Task: estimate the r2SCAN+rVV10 result for Bi3Cl2O4Tl (space group Amm2).
Answer: volume 20 Å³/atom

Q: What does HSE06 give for O4STe (space group Cc)?
A: The volume is 16 Å³/atom.

Q: What does r2SCAN+rVV10 give for AgRe2Ti3 (space group P4/mmm)?
A: The volume is 16 Å³/atom.

Q: What does HSE06+D3 give for BiO2 (space group C2/c)?
A: The volume is 14 Å³/atom.
Measurements on it find a volume of 13.98 Å³/atom (diffraction).

Q: What does r2SCANh give for Y7MgNb8O32 (space group P1)?
A: The volume is 12 Å³/atom.

Task: estimate the r2SCANh result for Mo8O48PrSc15 (space group Fmm2).
Answer: volume 12 Å³/atom

Q: What does r2SCAN give for Ge2NiTb (space group Immm)?
A: The volume is 18 Å³/atom.
As measured, Ge2NiTb (Cmcm) has a volume of 17.06 Å³/atom (diffraction).

Q: What does r2SCAN+U give for O4RuZn (space group P2/c)?
A: The volume is 11 Å³/atom.

Q: What does r2SCAN give for BiSc3Te2 (space group R-3m)?
A: The volume is 26 Å³/atom.

Task: estimate the r2SCAN result for Ti2Nb3C5 (space group Immm).
Answer: volume 11 Å³/atom

Q: What does r2SCAN give for Cl4GaNa (space group P2_12_12_1)?
A: The volume is 26 Å³/atom.

Task: estimate the r2SCAN result for Ta2ReOs (space group Fm-3m).
Answer: volume 16 Å³/atom

Q: What does r2SCAN give for Na2O3P (space group C2/m)?
A: The volume is 13 Å³/atom.

Task: estimate the r2SCAN+U result for GeNi16O48Sn15 (space group R3).
Answer: volume 11 Å³/atom

Task: estimate the r2SCAN+rVV10 result for O33Pb27Ti2W (space group P1).
Answer: volume 18 Å³/atom

Task: estimate the r2SCAN result for Bi3La2Rh4 (space group Cmce).
Answer: volume 22 Å³/atom

Q: What does r2SCAN give for As2MnSr2 (space group Ibam)?
A: The volume is 27 Å³/atom.

Q: What does r2SCAN+U+rVV10 give for orthorhombic perovskite FeO3Tb?
A: The volume is 11 Å³/atom.
When it is measured, the volume is 11.39 Å³/atom (diffraction).

Task: estimate the r2SCAN result for C25Hf5NZr20 (space group I4) (no spin).
Answer: volume 13 Å³/atom

Q: What does r2SCAN give for HfIn3Mg2 (space group Cmmm)?
A: The volume is 21 Å³/atom.

Q: What does r2SCAN give for CdInPSe (space group R3m)?
A: The volume is 27 Å³/atom.

Q: What does r2SCAN give for perovskite CdVO3 (space group Pnma)?
A: The volume is 11 Å³/atom.

Q: What does r2SCAN give for CsCl-type AuSc?
A: The volume is 19 Å³/atom.
In experiments on it, the volume is 19.14 Å³/atom (diffraction).

Task: estimate the HSE06 result for CdGaNO (space group Pca2_1).
Answer: volume 13 Å³/atom